Simulation summary

1. AgInNI (space group C2, #5): PET-MAD-S 1.6 (machine-learned potential) volume 24.2 Å³/atom
2. Ni6CuInAu4 (space group Pmm2, #25): PET-OMat-S (machine-learned potential) highest zone-centre vibration of the computed cell 270.0 cm⁻¹
3. (110) FePt2Ni surface (space group P4/mmm, #123), 3.8 Å film: PBE mean distance to the nearest neighbour 2.556 Å, distance between the film's outermost nuclei 1.900 Å, shortest distance between two atoms 2.473 Å
4. SnPtS4 (space group C2/m, #12), two-dimensional crystal, 2 layers: HSE06@PBE ionization energy 6.61 eV
5. stannite copper cadmium germanium selenide (space group I-42m, #121): HSE06 (remark: doubtful) calculated widest gap near the Fermi level 0.858 eV; vs experiment: band gap = 1.2 eV (tetragonal stannite, single crystal, 300 K, optical absorption)
6. cadmium silicon arsenide (CdSiAs2) (space group R3m, #160), (11-20) slab, 6.2 Å film: PBE density of states within about 0.2 eV of the Fermi level 0.617 states/eV per atom
7. MgSb2O6 (space group P42/mnm), neutral Mg vacancy, 36-atom cell, from the pure elements: LAK (remark: doubtful: it includes the strain energy of another functional's geometry) formation energy 10.77 eV
8. millerite (nickel(II) sulfide) (space group R3m, #160), Cl_S defect, 16.7% Cl: LDA density of states within about 0.4 eV of the Fermi level 0.599 states/eV per atom
9. ScBi2AlO6 (space group R3, #146), Li_i^{0} defect, 40-atom cell, from the pure elements: PBE (remark: doubtful: it includes the strain energy of another functional's geometry) formation energy 1.58 eV
10. Sr4HfZrO8 (space group P2/m, #10): PBE density 5.824 g/cm³, mean distance to the nearest neighbour 2.228 Å, lattice constant a 6.085 Å, lattice constant b 3.387 Å, lattice constant c 10.35 Å, β of the conventional cell 90.05 °
11. (100) Al2BN3 surface (space group Cmc21, #36), 8.9 Å film: PBE electron affinity 2.17 eV
12. Na3Ag2Cl5 (space group Immm, #71), V_Na^{0} defect (site 1 of 2), 30-atom cell, from the pure elements: r2SCAN formation energy 3.90 eV
13. SnSiGeC (space group Imm2, #44): r2SCAN formation energy 0.42 eV/atom
14. HfMo2Si6 (space group C222), (001) surface, 6.5 Å film: optB88-vdW work function 4.46 eV
15. Ca3Ag3PSb2 (space group P-6, #174): PBEsol volume 22.2 Å³/atom
16. BaSrBi (space group I4/mmm), (100) surface, 5.1 Å film: PBEsol work function 2.19 eV